Ge2Si (P3m1) | HSE06 | calculated band gap Eg: 0.61 eV
beta-Mg3As2 (P-3m1) | HSE06@PBE (remark: doubtful: the k-points may have missed a band edge, or a crossing of bands) | calculated band gap Eg: 1.54 eV; vs experiment: Mg3As2 (cubic, Ia-3): band gap = 2.6 eV
IrPt2NiGe2 (P-4m2) | PBEsol | calculated band gap Eg: 0.00 eV
TaNbP2O10 (Pm) | TPSS | calculated band gap Eg: 2.26 eV
TaNbO5 (Cmcm), at 2 GPa | PBEsol (remark: doubtful: this method may have relaxed the cell to another structure than the given one) | calculated band gap Eg: 1.43 eV
nickel fluoride NiF2, 2D sheet | PBE | calculated band gap Eg: 1.52 eV
ZrTiSi2 (Pmc21) | SCAN | calculated band gap Eg: 0.00 eV
SnCdSTe (R3m), on the lattice of PbCdSTe | revPBE+U | calculated band gap Eg: 0.00 eV
hafnium zirconium oxide Hf3ZrO8 (P-4m2), -1% biaxial strain in the (001) plane | PBE | calculated band gap Eg: 4.39 eV
HfGeO4 (I41/a), at 10 GPa | optB88-vdW | calculated band gap Eg: 4.66 eV
Li3ScAs2Mo2O14 (P-1) | r²SCAN0 | calculated band gap Eg: 5.45 eV
In4Te2SeS (P3m1), -1% biaxial strain in the (0001) plane | PBE+rVV10L | calculated band gap Eg: 0.18 eV
lead bromide PbBr2 (P63mc) | rev-vdW-DF2 | calculated band gap Eg: 2.45 eV; vs experiment: PbBr2 (Pnma): optical gap = 3.93 eV (8 K, two-photon excitation spectroscopy)
In4SeS3 (P-3m1), +1% biaxial strain in the (0001) plane | LDA | calculated band gap Eg: 0.37 eV
HfNbTi2O8 (Cmm2) | r²SCAN | calculated band gap Eg: 0.00 eV
HfZrSe4, sheet, +3% uniaxial strain along a shortest lattice vector, other dimensions held | HSE06 | calculated band gap Eg: 1.16 eV
Al6PAs3Sb2 (Pmm2) | HSE06@PBE | calculated band gap Eg: 1.47 eV
barium iron oxide BaFeO3 (Pm-3m), +0.75% shear strain between [001] and [110] | HSE06 | calculated band gap Eg: 0.00 eV
vanadium niobium nitride VNbN2 (P4/mmm) | revTPSS | calculated band gap Eg: 0.00 eV
NiAl2 (Fm-3m), on the lattice of RhAl2 | PBEsol | calculated band gap Eg: 0.00 eV
HfZrGeSiO8 (I-4) | HSE06@PBE | calculated band gap Eg: 6.12 eV
K2Ag2SeTe (P4mm), +2% biaxial strain in the (001) plane, other dimensions held | WC | calculated band gap Eg: 0.51 eV
Na2BiSbO6 (R3) | HSE06 | calculated band gap Eg: 1.73 eV
lithium calcium indium oxide LiCa2InO4 (P4/mmm) | PBE+rVV10L | calculated band gap Eg: 0.00 eV